MgTiO3 in Cmcm, orthorhombic | hybrid DFT (HSE06) (remark: without LO-TO splitting) | highest phonon wavenumber at q = 0 (without LO–TO splitting): 733 1/cm [experiment: MgTiO3 (R-3): highest zone-centre phonon 714 cm⁻¹ (powder, 293 K, Raman spectroscopy)]